First-principles data

1. AlBAs2 (space group P-4m2): PET-OMAD-S (machine-learned potential) polycrystalline shear modulus in the Voigt-Reuss-Hill approximation 52.17 GPa, VRH Young's modulus 131.4 GPa, elastic tensor component C11 165.8 GPa, elastic tensor component C12 34.10 GPa, elastic tensor component C13 63.23 GPa, elastic tensor component C33 168.5 GPa
2. half-Heusler NiScSb, at a pressure of 5 GPa: r2SCAN calculated band gap Eg 0.39 eV; vs observed: NiScSb (F-43m) at ambient pressure: band gap = 0.38 eV (Arrhenius fit of resistivity)
3. InBNSb (space group R3m): PBEsol crystal density 6.331 g/cm^3, avg. NN distance rNN 1.887 Å, lattice parameter along the a axis 3.622 Å, c-axis lattice parameter 18.11 Å, average distance from the Sb site to its 3 nearest neighbors 2.291 Å
4. AuLi3 (space group Fm-3m): SCAN cell volume per atom 14.8 Å³/atom; vs observed: volume = 15.64 Å³/atom (diffraction)
5. rock-salt hafnium nitride, +3% axial strain along [001] at fixed cross-section: r2SCAN (remark: without LO-TO splitting) highest-frequency Γ mode without LO–TO splitting 490 cm-1
6. Cu2AgNi (space group I4/mmm): optB88-vdW cell volume per atom 13.1 Å³/atom
7. CsCl-type LiAg (space group Pm-3m): PET-OMAD-S (machine-learned potential) polycrystalline shear modulus in the Voigt-Reuss-Hill approximation 14.49 GPa, VRH Young's modulus 39.50 GPa, elastic tensor component C11 51.88 GPa, elastic tensor component C12 46.02 GPa, elastic tensor component C44 35.48 GPa, Poisson's ratio (Hill) 0.363
8. cubic potassium tantalate, ε_[001] = -3%, uniaxial: rVV10 strain energy 16.31 meV per atom, uniaxial stress (+ tensile, − compressive) -13.79 GPa